First-principles data

PBE+D3(BJ) predicts that a 2D form of monoclinic NbWS4 (Cm, #8) (2 layers) has a vacuum work function of 5.92 eV.
EAM (force field) gives a (11-20)-oriented surface of rhombohedral AgCuAl2 (R3m, #160) (5.8 Å film) a surface energy of 1.21 J/m^2.
LDA predicts that a neutral hydrogen vacancy (1-fold site) in monoclinic CsH2PO4 (P21/m, #11) (32-atom cell) has a M_tot per cell of 1 Bohr magnetons and a highest spin moment of any atom of 0.447 Bohr magnetons.
PBE gives monoclinic In5GaPAs5 (Cm, #8) a formation energy from the elements of -0.25 eV atom⁻¹.
LDA gives trigonal Al6N3As2P (P31m, #157) a V/N of 15.2 A^3/atom.
LDA predicts that Ge3Si (P-6m2) has a calculated highest occupied to lowest unoccupied eigenvalue gap of 0.153 eV.
PET-OMAD-S (machine-learned potential) gives rock-salt HfN (Fm-3m) a longitudinal sound speed in the polycrystalline material of 5.822 km s⁻¹, a shear sound speed (polycrystalline) of 3.369 km s⁻¹ and a ΘD (elastic) of 495.1 K. In experiments on HfN (Fm-3m), the Debye temperature is 421 K (B1, calorimetric, computed per mole of metal atoms only, low-temperature specific heat).
PBE predicts that a (11-20)-oriented surface of rhombohedral In2PSb (R3m, #160) (8.9 Å film) has a CBM depth below vacuum of 3.98 eV.
HSE06@PBE gives a (1 0 0)-oriented surface of tetragonal BaCdSbF (P4/nmm, #129) (7.0 Å film) a valence band maximum below the vacuum level of 3.54 eV.
PBEsol predicts that a (1 0 0)-oriented surface of orthorhombic VGeO4 (Cmmm, #65) (12.7 Å film) has a vacuum work function of 6.25 eV.
LDA+SOC gives orthorhombic CuAlSe2 (Amm2, #38) a N(E) within ~0.2 eV of EF of 0.200 states/eV per atom and an average electron speed at the Fermi level of 8.491 10⁵ m/s.
r2SCAN gives Ca substituting for Sr in Sr2ZrTiO6 (I4/m) (1 in 8) a unit-cell parameter a of 5.633 Å, a cell length c of 8.105 Å, an average distance from the dopant site to its 12 nearest neighbors of 2.818 Å and a change in average atomic volume of -0.717 %.
r2SCAN predicts that a (11-20)-oriented surface of trigonal Al3As2Sb (P3m1, #156) (4.1 Å film) has a surface energy of 0.58 J/m^2.
PET-OMAD-S (machine-learned potential) gives tetragonal Cs2PbSnBr6 (P4/mmm, #123) a V/N of 39.3 A^3/atom.
r2SCAN gives the (11-20) surface of rhombohedral BiAlO3 (R3c) (8.1 Å film) a CBM depth below vacuum of 2.14 eV.
PBE+D3(BJ) predicts that a (1 1 0)-oriented surface of chalcopyrite CuInSe2 (I-42d, #122) (8.2 Å film) has a valence band maximum below the vacuum level of 4.99 eV. In experiments on CuInSe2 (I-42d), the ionisation energy is 5.65 eV (single crystal, (011) face, photoelectron spectroscopy).